Calculations on AuCsP [Cmce, #64] with r2SCAN+rVV10 yield a calculated bandgap of 1.02 eV.
Calculations on MnKP3O9 [R3, #146] with r2SCAN+U yield a calculated bandgap of 4.34 eV.
Calculations on GaZn2AgTe4 [I-42m, #121] with HSE06 yield a calculated bandgap of 1.74 eV.
With r2SCAN+U, we obtain for YbMn4Cm3O12 [Pm, #6] a calculated bandgap of 0.00 eV.
With HSE06, we obtain for Sc2Cu2Ge4O13 [P21/m, #11] a calculated bandgap of 4.44 eV.
Calculations on Sc6GeSe3S2 [C2/m, #12] with HSE06 yield a calculated bandgap of 0.00 eV.
Calculations on Na2Zn3SnP4 [Cm] with HSE06 yield a calculated bandgap of 0.97 eV.
With GW (G0W0@r2SCAN), we obtain for vacancy-ordered double perovskite Cs2PtCl6 [Fm-3m] a calculated bandgap of 4.48 eV. Experimentally, it has an optical gap of 2.16 eV (powder).
With HSE06, we obtain for Lu2O5C [Fmm2, #42] a calculated bandgap of 5.91 eV.
With HSE06, we obtain for Na10Se4S [I4/m, #87] a calculated bandgap of 3.13 eV.
With r2SCAN, we obtain for In12Ga4Ir2O15 [Pnn2] a calculated bandgap of 1.84 eV.
Calculations on BaCs2Cl4 [Pbam, #55] with HSE06 yield a calculated bandgap of 6.26 eV.